DFT results

According to PBEsol+D3(BJ), a 2D sheet of 2H-SnS2 (4 ML) has a theoretical E_gap of 1.24 eV. Experiment gives SnS2 (P-3m1) a band gap of 2.27 eV (monolayer).
According to r2SCAN+D4, Sb2Se2Te in R-3m has a theoretical E_gap of 0.31 eV.
At the r2SCAN level, the (11-20) Sn2NaAs2 surface in R-3m (8.1 Å thin film) shows a theoretical E_gap of 0.00 eV. In the lab, bulk Sn2NaAs2 (R-3m) shows a band gap of 0 eV (a metal, no gap).
According to HSE06@PBE, ordered LiAl0.75Ga0.25O2 in P1 has a theoretical E_gap of 6.36 eV.
According to PBE, the (1 1 0) Zn2HfBa surface in P4/mmm (9.9 Å thin film) has a theoretical E_gap of 0.00 eV.
According to PBEsol, the (0001) face of quartz (SiO2) in P3121 (7.4 Å thin film) has a theoretical E_gap of 3.53 eV. In the lab, bulk SiO2 (quartz, P3121) shows a band gap of 9.0 eV (approximate).
At the HSE03 level, the (1 1 0) TiS2 surface in I-42d (9.5 Å thin film) shows a theoretical E_gap of 1.91 eV. In experiments on bulk TiS2 (CdI2 type, P-3m1), the band gap is 0.3 eV (single crystal).
At the HSE06 level, vacancy-ordered double perovskite PtRb2Cl6 in Fm-3m shows a theoretical E_gap of 3.28 eV.
According to mBJ, Sc2InAlN4 in Pmm2 has a theoretical E_gap of 2.07 eV.
According to HSE06, the (1 1 0) zinc-blende HgSe surface (6.7 Å thin film) has a theoretical E_gap of 1.38 eV. In experiments on bulk HgSe (F-43m), the band gap is 0.0 eV (zero-gap material).
According to PBEsol, Ni3Co2Fe3 in Pm has a theoretical E_gap of 0.00 eV.
According to PBE0, ordered Sc0.5In0.5N in P3m1 has a theoretical E_gap of 3.05 eV.
According to HSE06@PBE, the (11-20) ordered Cd0.5Zn0.5Se surface in R3m (6.2 Å thin film) has a theoretical E_gap of 2.54 eV. Experiment gives bulk Cd0.5Zn0.5Se (alloy, F-43m) a band gap of 2.1 eV (experimental value quoted from Adachi's 2009 compilation).
At the rVV10 level, a 2D sheet of ordered SnSe1.25S0.75 in Cm (layer count 1) shows a theoretical E_gap of 0.79 eV.
At the HSE06@PBE level, the (110) surface of RbBr in Pm-3m (22.4 Å film) shows a theoretical E_gap of 5.00 eV. In experiments on bulk RbBr (Fm-3m), the band gap is 7.7 eV (single crystal).
At the HSE06 level, ordered Ga0.5In0.5P in Pm shows a theoretical E_gap of 1.78 eV. When Ga0.5In0.5P (phase not stated) is measured, the band gap is 1.83 eV (p-type layer in tandem cell).
According to PBE0@PBE, the (0 1 0) TaAlLi4O6 surface in Amm2 (5.2 Å thin film) has a theoretical E_gap of 5.89 eV.
According to GFN1-xTB (tight binding), Mo2WNbS8 in P-6m2 has a theoretical E_gap of 0.00 eV.
According to PBE, the (1 1 0) FeNbSb surface in F-43m (10.5 Å thin film) (remark: doubtful) has a theoretical E_gap of 0.00 eV. When bulk FeNbSb (F-43m) is measured, the band gap is 0.41 eV (room-temperature FTIR reflectance).
At the PBEsol level, a slab model of the (110) surface of Nb (ca. 9 Å thick, outermost niobium exchanged for tantalum) shows a theoretical E_gap of 0.00 eV.
At the HSE06 level, the (0001) surface of C40 CrSi2 in P6222 (10.5 Å film) shows a theoretical E_gap of 0.32 eV. When bulk CrSi2 (P6222) is measured, the band gap is 0.3 eV (approximate).
At the PBEsol level, a slab model of the (0001) surface of Ga2O3 (ca. 9 Å thick, outermost gallium exchanged for aluminum) shows a theoretical E_gap of 3.09 eV.
According to PBE, Ti2Fe4SnC in P4/mmm has a theoretical E_gap of 0.00 eV.
According to PBE0, YAl4GaN6 in C2 has a theoretical E_gap of 4.96 eV.
According to rVV10, InScYN3 in Imm2 has a theoretical E_gap of 1.20 eV.
According to HSE06, tetragonal HfSrO3 has a theoretical E_gap of 5.68 eV. As measured, HfSrO3 (cubic perovskite, Pm-3m) has a band gap of 6.1 eV.
At the HSE06@PBE level, the (11-20) Cs2O surface in R-3m (4.2 Å thin film) shows a theoretical E_gap of 1.95 eV. As measured, bulk Cs2O (R-3m) has a band gap of 2.0 eV (approximate).
At the SCAN level, the (0 1 0) Sn2Pb3Se2Te3 surface in Imm2 (12.5 Å thin film) shows a theoretical E_gap of 0.64 eV.
According to HSE06@PBE, ordered MoS1.5Se0.5 in P2/m has a theoretical E_gap of 1.16 eV. Experimentally, MoS1.5Se0.5 (alloy, P63/mmc) has an optical gap of 1.79 eV (1 layer, photoluminescence).
At the HSE03 level, the (010) surface of NbVO5 in Cm (9.2 Å film) shows a theoretical E_gap of 2.87 eV.
At the HSE06 level, the (11-20) ordered Si0.5Ge0.5 surface in P3m1 (d_slab = 7.9 Å, hydrogen termination) shows a theoretical E_gap of 1.87 eV. In experiments on Si0.5Ge0.5 (alloy, amorphous), the optical gap is 1.45 eV (film, hydrogenated a-Si,Ge:H, about 50 at.% Ge, glow discharge, Tauc plot).
At the PBE level, ordered In0.5Ga0.5N in Cm shows a theoretical E_gap of 0.35 eV. In the lab, In0.5Ga0.5N (alloy, wurtzite, P63mc) shows a band gap of 1.75 eV (film, 295 K, optical absorption).